Pt2ReGa (space group Fm-3m) was studied in MS2, where its calculated Eg equals 0.00 eV.
Within HSE06, ordered Mg0.5Zn0.5O (space group Cm) (Cm ordering, 50% unlike pairs) is found to have a calculated Eg of 3.64 eV. As measured, Mg0.5Zn0.5O (alloy, P63mc) has a band gap of 4.5 eV (film).